Simulation summary

Within PBEsol+D3, a (100) slab of ordered Cd0.6Hg0.4Te (Imm2) (4.6 Å thin film) (remark: doubtful: it includes the strain energy of another functional's geometry) is found to have a surface energy σ of 0.36 J m⁻².
Within optB88-vdW, As on the S site (site 2 of 4) in Nb1 S4 Te4 W3 (Pm) (site fraction 1/8) is found to have a density of states within about 0.4 eV of the Fermi energy of 0.442 states/eV per atom.
Within SOGGA, the (010) surface of Cd3Zn2SeTe4 (Imm2) (8.8 Å film) (remark: doubtful: it includes the strain energy of another functional's geometry) is found to have a surface energy σ of 0.30 J m⁻².
A (11-20) slab of C2 Si1 Ti1 (P3m1) (9.7 Å thin film) was studied in DFT-r2SCAN, where its surface energy σ equals 1.99 J m⁻².
Within optB88-vdW, C5 K3 Pd3 Rb3 Si1 (P31m) (pair in the middle configuration) (remark: doubtful: it includes the strain energy of another functional's geometry) is found to have a defect pairing energy (negative when pairing is favourable) of 0.949 eV.
Within DFT (LDA), Cu2 Ga2 Y1 (P4/nmm) is found to have a lowest ω_opt(Γ) (< 0 if imaginary) of 64.60 cm-1.
Al5 W1 (P6322) was studied in HSE12s, where its density of states within about 0.4 eV of the Fermi energy equals 0.151 states/eV per atom.
Within DFT-PBEsol, P substituting for Si in a sheet of SiC (6.25% P) is found to have a net spin magnetic moment per cell of 1 μB and a largest local magnetic moment (spin contribution) of 0.125 μB.
ordered Ga0.25Al0.75Sb (Pm) was studied in DFT-HSE06, where its theoretical widest DOS gap near the Fermi level EF equals 1.172 eV and its theoretical HOMO-LUMO gap equals 1.172 eV.
A (100) slab of Ca2 P1 Sb2 Sc2 (I4/mmm) (12.1 Å thin film) was studied in DFT-PBEsol, where its surface energy σ equals 0.68 J m⁻².
A (001) slab of Ga5 Rh2 (C2/c) (10.7 Å thin film) was studied in DFT-PBEsol, where its surface energy σ equals 1.35 J m⁻².
Nb on the Mo site in MoN (molybdenum mononitride) (P3m1) (site fraction 1/18) was studied in DFT-PBEsol, where its substitutional energy equals -1.69 eV.
Neutral Mg on the Zn site in Au1 Mg5 Zn2 (Fmmm) (32-atom supercell, elemental reference states) was studied in DFT-PBEsol, where its formation enthalpy equals 0.85 eV.
Al1 Ca2 Ga1 O5 (P1) was studied in N12 (remark: doubtful), where its direction-averaged hole mass mh (harmonic mean) equals 1.377 m_0.
Within DFT-HSE06, a (001) slab of Nb1 Rh1 (P2/m) (11.3 Å thin film) is found to have a work function φ of 4.30 eV.
spinel cadmium indium oxide (Fd-3m) was studied in DFT-PBEsol, where its bulk modulus B0 equals 141 GPa.
Ag5 Au4 In1 Sn2 (P3m1) was studied in vdW-DF-cx, where its density of states within about 0.4 eV of the Fermi energy equals 0.300 states/eV per atom.
Within HSEsol, Ti on the Zr site in Ge2 Ni3 Zr1 (P63/mmc) (site fraction 1/6) is found to have a density of states within about 0.4 eV of the Fermi energy of 0.451 states/eV per atom.
Within PET-OMat-S (machine-learned potential), Ga on the Pt site in Al1 Pd2 Pt1 (I4/mcm) (site fraction 1/8) is found to have a substitutional energy of -0.47 eV.
Within r²SCAN+D4, AlAsO4 (aluminum orthoarsenate) (P21) is found to have an atomic volume of 15.8 A^3/atom. As measured, AlAsO4 (P3121) has a volume of 13.66 Å³/atom (diffraction).
The (001) surface of MgCd4O5 (I4/m) (6.9 Å film) was studied in HSE12 (remark: doubtful: it includes the strain energy of another functional's geometry), where its surface energy σ equals 0.67 J m⁻².
Within HSE12, a (100) slab of Rh5 V4 (I4/mmm) (8.0 Å thin film) is found to have a work function φ of 4.16 eV.
A (010) slab of Co2Si-type Pd2Sn (8.7 Å thin film) was studied in DFT-r2SCAN, where its work function φ equals 4.66 eV.
LaBi3In4O12 (Pm) was studied in AM05, where its theoretical energy band gap equals 2.71 eV.
Within PBEsol+DMFT, N on the O site (site 2 of 2) in Ni4 O8 Sr1 (R-3m) (site fraction 1/16) is found to have a largest persistent d-electron local moment in the paramagnet of 1.659 μB and a maximum equal-time d-shell moment of 1.760 μB.
Within DFT (LDA), the (100) surface of TiNiGe2 (P4/nmm) (3.7 Å film) is found to have a density of states within about 0.2 eV of the Fermi energy of 0.978 states/eV per atom.
Within DFT-r2SCAN, the (110) surface of Mn2ZnGa (Fm-3m) (8.3 Å film) is found to have a work function φ of 4.30 eV.
The (010) surface of WRh2Co (Ama2) (9.2 Å film) was studied in DFT-HSE06, where its theoretical energy band gap equals 0.00 eV.
Within DFT-r2SCAN, Ir1 Si3 Y1 (I4mm) is found to have a heat of formation of -0.83 eV atom⁻¹.
Mn substituting for Mg (8-fold site) in Mg4Sc5Au (P4/mmm) (1 in 16) was studied in DFT-PBEsol, where its density of states within about 0.4 eV of the Fermi energy equals 0.990 states/eV per atom.
A neutral Zn monovacancy (site 1 of 3) in ordered Mg0.125Zn0.875S (P3m1) (32-atom supercell, elemental reference states) was studied in DFT-r2SCAN, where its formation enthalpy equals 4.71 eV.
A (001) slab of Ge1 Sc1 Zr1 (P4/nmm) (7.5 Å thin film) was studied in GAM, where its surface energy σ equals 0.79 J m⁻².